SnPb2Sb2Te6 (space group R3m, No. 160); PET-OMat-S (machine-learned potential) (remark: doubtful: it includes the strain energy of another functional's geometry); E_form -0.21 eV per atom
GeSi9 (space group Cm, No. 8), -1% uniaxial deformation along [010]; DFT (PBEsol); largest Ge–ligand distance in the first coordination shell 2.397 Å; mean transverse strain ε_trans 0.213 %
HgZnSSe (space group P3m1, No. 156); vdW-DF2; E_form -0.56 eV per atom
SnSi4Ge5 (space group I-4m2, No. 119); DFT-LDA; mean atomic volume 21.8 Å3/atom
TaSbSe5 (space group I4mm, No. 107); DFT (PBEsol); mean atomic volume 44.7 Å3/atom
wurtzite InP; DFT (PBE) (remark: without LO-TO splitting); highest phonon wavenumber at q = 0 (without LO–TO splitting) 314 1/cm [experiment: InP (F-43m): highest zone-centre phonon = 304 cm⁻¹ (at room temperature, by Raman scattering, on a single crystal)]
Ti3TaSi2Ge2 (space group Pmmm, No. 47); r2SCAN meta-GGA; E_form -0.40 eV per atom
Sc5Al2N7 (space group C2/m, No. 12); LAK; electron effective mass m* 0.34 m0
CuGaW2O8 (space group P2, No. 3); DFT (PBEsol); mean atomic volume 10.7 Å3/atom
Ta4NbC5 (space group P-6m2, No. 187), same cell size and shape as Ta4NbN5; DFT (PBEsol); density of electronic states g(E) within roughly 0.2 eV on either side of the Fermi level 0.718 states/eV per atom; G_VRH 168.0 GPa; E_VRH 440.0 GPa; c11 641.3 GPa; c12 268.1 GPa; c13 197.5 GPa
Bi2Te3 (space group R-3m, No. 166); PBE+D3(BJ); c33 50.47 GPa; c44 35.27 GPa; ν (Hill average) 0.246 [experiment: C33 = 47.68 GPa (single crystal, 300 K), C44 = 27.4 GPa (at room temperature, on a single crystal)]
ZrS2 (space group P-3m1), on the lattice of TiS2; LDA+SOC; density of electronic states g(E) within roughly 0.2 eV on either side of the Fermi level 0.138 states/eV per atom
BaSrZr2O6 (space group P4/mmm, No. 123), ε_biax = -2.4% in the (110) plane, all other strains zero; DFT (PBE); mean distance to the closest neighbouring atom 2.225 Å; shortest Ba–X distance (X in the first shell) 2.902 Å; largest Ba–ligand distance in the first coordination shell 2.974 Å
orthorhombic perovskite NaTaO3 (space group Pnma, No. 62), -1% uniaxial deformation along [001]; DFT (PBE); largest Ta–ligand distance in the first coordination shell 1.999 Å; mean transverse strain ε_trans 0.174 %
SnSi3Ge4 (space group I212121, No. 24); GFN1-xTB (tight binding); mean atomic volume 24.1 Å3/atom
CaPbS2 (space group R-3m, No. 166); DFT (PBE); reciprocal of the direction-averaged inverse hole effective mass 0.342 m0